First-principles data

Ga<sub>2</sub>Al<sub>3</sub>P<sub>4</sub>As (space group R3m, rhombohedral); DFT-PBEsol (remark: without LO-TO splitting); highest-frequency Γ mode without LO–TO splitting 453 cm-1
Al3NPAs (space group P3m1); PET-OMAD-S+D3(BJ) (machine-learned potential) (remark: without LO-TO splitting); highest-frequency Γ mode without LO–TO splitting 680 cm-1
VMnSi<sub>4</sub> (space group C2/m, monoclinic); MACE-MPA-0 (machine-learned potential) (remark: without LO-TO splitting); highest-frequency Γ mode without LO–TO splitting 375 cm-1
CdZn<sub>4</sub>S<sub>4</sub>Te (space group R3m, rhombohedral); DFT-PBE (remark: without LO-TO splitting); highest-frequency Γ mode without LO–TO splitting 320 cm-1
Ru2PtNi (space group P4mm); DFT-PBE (remark: without LO-TO splitting); highest-frequency Γ mode without LO–TO splitting 237 cm-1
In4AlP2As3 (space group I-4m2); PET-MAD-S 1.6 (machine-learned potential) (remark: without LO-TO splitting); highest-frequency Γ mode without LO–TO splitting 363 cm-1
Na<sub>2</sub>Bi<sub>2</sub>S<sub>3</sub>Te (space group Cm, monoclinic); DFT-PBE (remark: without LO-TO splitting); highest-frequency Γ mode without LO–TO splitting 225 cm-1
In<sub>3</sub>Al<sub>2</sub>GaP<sub>3</sub>As<sub>3</sub> (space group Cm, monoclinic); DFT-PBEsol (remark: without LO-TO splitting); highest-frequency Γ mode without LO–TO splitting 412 cm-1
TaNb<sub>2</sub> (space group Fmmm, orthorhombic); DFT-PBE (remark: without LO-TO splitting); highest-frequency Γ mode without LO–TO splitting 157 cm-1
Pb4SnSe5 (space group I4/mmm); SevenNet-l3i5 (machine-learned potential) (remark: without LO-TO splitting); highest-frequency Γ mode without LO–TO splitting 135 cm-1; vs observed: Pb0.8Sn0.2Se (alloy, Fm-3m): highest zone-centre phonon 49 cm⁻¹ (film, 300 K, infrared reflectance)
ordered NiGe<sub>0.5</sub>Si<sub>0.5</sub> (space group P2<sub>1</sub>/m, monoclinic); SevenNet-l3i5 (machine-learned potential) (remark: without LO-TO splitting); highest-frequency Γ mode without LO–TO splitting 359 cm-1
AgCu<sub>2</sub>Sn (space group P-6m2, hexagonal); PET-OMAD-S (machine-learned potential) (remark: without LO-TO splitting); highest-frequency Γ mode without LO–TO splitting 250 cm-1